Computed values

DFT (LDA) run on alpha-GeSe (space group Pnma), (100) biaxial strain, ε = +1% finished: atomic volume = 21.9 Å³/atom; vs experimental value: unstrained GeSe (Pnma): volume 22.91 Å³/atom (diffraction)
r2SCAN+D3(BJ) run on InB7P8 (space group Pmm2) finished: atomic volume = 17.2 Å³/atom
DFT (LDA) run on periclase (MgO) finished: atomic volume = 9.0 Å³/atom; vs experimental value: volume 9.35 Å³/atom (300 K, diffraction)
DFT (PBE) run on BiAlO3 (space group R3m), (0001) biaxial strain, ε = -1% finished: atomic volume = 11.3 Å³/atom
MACE-MPA-0 (machine-learned potential) run on PbCaTiSnO6 (space group F-43m) finished: atomic volume = 12.9 Å³/atom
rigid-ion Morse (force field) run on ZrSiO4 (space group I41/amd), -1.5% biaxial strain in the (001) plane finished: atomic volume = 10.7 Å³/atom; vs experimental value: unstrained ZrSiO4 (I41/amd): volume 10.97 Å³/atom (diffraction)
MACE-MPA-0 (machine-learned potential) run on Hf2ZrVO8 (space group Pmm2) finished: atomic volume = 11.1 Å³/atom
DFT (PBEsol) run on LiAsF6 (space group R-3), (0001) biaxial strain, ε = +1.6% (remark: doubtful: two programs disagree under PBEsol) finished: atomic volume = 12.5 Å³/atom
SevenNet-l3i5 (machine-learned potential) run on clinoenstatite (MgSiO3) (space group P21/c), +0.8% biaxial strain in the (010) plane finished: atomic volume = 10.9 Å³/atom; vs experimental value: unstrained MgSiO3 (P21/c): volume 10.46 Å³/atom (diffraction)
MACE-MPA-0 (machine-learned potential) run on WTi3Si2Ta2 (space group Pm) finished: atomic volume = 15.8 Å³/atom
DFT (r2SCAN) run on InAlP2 (space group R3m), ε_[11-20] = +2.4%, uniaxial finished: atomic volume = 23.3 Å³/atom
DFT (r2SCAN) run on Ge4AlInN2 (space group P-6m2) finished: atomic volume = 17.6 Å³/atom
rev-vdW-DF2 run on TaNbW2Se8 (space group Pmm2) finished: atomic volume = 21.3 Å³/atom
DFT (r2SCAN) run on Gd2O3 (space group P-4m2) finished: atomic volume = 16.3 Å³/atom; vs experimental value: Gd2O3 (Ia-3): volume 15.70 Å³/atom (diffraction)
rigid-ion Morse (force field) run on ilmenite-type SnMnO3 (space group R-3), pressurized to 5 GPa finished: atomic volume = 11.7 Å³/atom; vs experimental value: SnMnO3 (R-3) at ambient pressure: volume 12.02 Å³/atom (diffraction)
PET-OMAD-S (machine-learned potential) run on ZrHfSi2 (space group Pmmn) finished: atomic volume = 17.5 Å³/atom
DFT (PBE) run on Hg2STe (space group P3m1) finished: atomic volume = 32.2 Å³/atom
DFT (LDA) run on ZrMoRu2N2 (space group P4mm), pressurized to 2 GPa finished: atomic volume = 12.2 Å³/atom
DFT (PBE) run on AgAsO3 (space group R3m) finished: atomic volume = 16.8 Å³/atom; vs experimental value: AgAsO3 (Pca21): volume 13.57 Å³/atom (diffraction)
PET-MAD-S 1.6 (machine-learned potential) run on TiPd (space group R-3m) finished: atomic volume = 15.5 Å³/atom; vs experimental value: TiPd (Pm-3m): volume 16.08 Å³/atom (diffraction)
PET-OMat-S (machine-learned potential) run on VCoNiSi3 (space group R3m), ε_[0001] = +3.6%, uniaxial finished: atomic volume = 13.4 Å³/atom
DFT (PBE) run on high tridymite (SiO2) finished: atomic volume = 17.3 Å³/atom; vs experimental value: volume 15.23 Å³/atom (diffraction)
DFT (r2SCAN) run on Co2Pt3Si10 (space group I4/mmm), (001) biaxial strain, ε = -2.4% finished: atomic volume = 14.2 Å³/atom
DFT (PBE) run on double perovskite Sr2MgWO6 (space group I4/m), (001) biaxial strain, ε = -1.2% finished: atomic volume = 12.6 Å³/atom
PET-MAD-S 1.6 (machine-learned potential) run on Li2Ca4ZnCd (space group R-3m), (0001) biaxial strain, ε = -1.5% finished: atomic volume = 27.1 Å³/atom
GFN1-xTB (tight binding) run on AlGa3SbP3 (space group R3m) finished: atomic volume = 23.4 Å³/atom
PET-OMat-S (machine-learned potential) run on famatinite Cu3SbS4 (space group I-42m), (100) biaxial strain, ε = -3% finished: atomic volume = 19.4 Å³/atom; vs experimental value: unstrained Cu3SbS4 (I-42m): volume 19.55 Å³/atom (diffraction)
r2SCAN+D3(BJ) run on SbI3 (space group P63), ε_[11-20] = -1.2%, uniaxial finished: atomic volume = 43.2 Å³/atom; vs experimental value: unstrained SbI3 (R-3): volume 42.20 Å³/atom (diffraction)
DFT (PBE) run on PtNiAl3 (space group P3m1) finished: atomic volume = 15.1 Å³/atom
GFN1-xTB (tight binding) run on NbW2MoSe8 (space group P-6m2) finished: atomic volume = 18.8 Å³/atom
PET-MAD-S 1.6 (machine-learned potential) run on RbPb2I5 (space group I4/mcm), pressurized to 6 GPa finished: atomic volume = 32.6 Å³/atom
PET-OMat-S (machine-learned potential) run on C2Si3 (space group R3m) finished: atomic volume = 11.8 Å³/atom